DFT results

Crystal, Symmetry, Case, Theory, Remark, Result, measured
MgAgBi, P4/nmm, "S-on-Bi substitution, 1 of 8 replaced", SevenNet-l3i5 (machine-learned potential), -, substitution energy -1.5 eV, -
(110) NbAu4Ag surface, P4/mmm, 8.1 Å thick, DFT-r2SCAN, -, E_surf 1.3 J/m2, -
FeNi5P, P4/mmm, "neutral vacancy on the Ni sublattice (11-fold site), relative to the pure elements, supercell of 28 atoms", DFT-PBEsol, -, formation energy E_f 1.6 eV, -
InAl4Sb5, I-4m2, "(100) surface, 8.8 Å film", HISS+SOC, -, calculated electronic band gap 1.4 eV, -
MgZn4O5, Immm, -, DFT-PBEsol, -, Hill shear modulus 76.72 GPa; aggregate Young's modulus Y (VRH) 201.6 GPa; νH 0.314; longitudinal acoustic velocity (polycrystalline average) 6.699 km/s; polycrystalline transverse sound velocity 3.488 km/s, -
RhZn, -, "(110)-oriented film, ~10 Å thick", DFT-HSE06, -, calculated electronic band gap 0.0 eV, -
KLiPdCl6, P312, -, rSCAN, -, calculated lowest direct band-gap energy E_dir 1.747 eV, -
LaZrTe3, C2/m, "Hf-on-Zr substitution, 1 of 6 replaced", DFT-PBEsol, -, D(E) averaged from about 0.4 eV below to about 0.4 eV above EF 0.502 states/eV per atom, -
Na2TeI6, R-3, -, TASK, doubtful, direction-averaged hole mass mh (harmonic mean) 2.357 m_0, -
Hf3PTe3, P21/m, -, DFT-PBEsol, -, enthalpy of formation -1.0 eV/atom, -
thortveitite-type lutetium pyrosilicate, -, "Re-on-Si substitution, 1 of 6 replaced", DFT-r2SCAN, -, total spin moment ms of the cell 1 μB, -
(010) B3PAsSb surface, Cm, 6.8 Å thick, HISS+SOC, -, calculated lowest direct band-gap energy E_dir 1.826 eV, -
Cu2TiTe3, -, "I-on-Te substitution (next to 3 Cu and 2 Ti) in a sheet, 16.7% I doping", PBEsol+SOC, doubtful, electron work function 4.0 eV, -
zirconium tetraiodide (ZrI4), C2/c, "neutral vacancy on the I sublattice (site 3 of 4), Zr-rich limit, 40-atom supercell", DFT (LDA), doubtful: it includes the strain energy of another functional's geometry, formation energy E_f 1.5 eV, -
(110) ordered RuGe0.5Si0.5 surface, Fm-3m, 6.3 Å thick, HSEsol, -, calculated electronic band gap 0.0 eV, "bulk RuGe0.5Si0.5 (alloy, P213): band gap = 0.2 eV (electrical transport)"
(110) WPt3Cu2 surface, P4/mmm, 3.9 Å thick, DFT-r2SCAN, -, electron work function 5.1 eV, -
LaPtAlO6, P312, "neutral vacancy on the O sublattice, relative to the pure elements, supercell of 27 atoms", DFT-PBEsol, -, formation energy E_f 1.5 eV, -
MnFeGa2, P4/mmm, "neutral antisite Fe on the Mn sublattice, cell size N_atoms = 32", DFT-r2SCAN, -, mean outward displacement of first-shell atoms from the defect site -0.019 Å; maximum change in position of a host atom 0.049 Å, -
TaSi2, P3112, "Sb substituting for Ta, 1 in 9", OFR2, doubtful: it includes the strain energy of another functional's geometry, substitution energy 5.6 eV, -
SnHg3Se4, Pmn21, "(010) surface, 15.0 Å film", DFT-r2SCAN, -, E_surf 0.1 J/m2, -
ordered LaZnAl0.25In0.75, Pm, -, DFT-r2SCAN, -, V/N 25 Å³/atom, -
MgSc3Pd12, P4/mmm, -, MGGAC, -, D(E) averaged from about 0.4 eV below to about 0.4 eV above EF 0.687 states/eV per atom, -
(110) Ca3Pt4Ga2 surface, C2/m, 7.8 Å thick, DFT-r2SCAN, -, electron work function 3.3 eV, -
(110) CaLa3Pt2 surface, Pmc21, 13.0 Å thick, DFT-HSE06, -, calculated electronic band gap 0.0 eV, -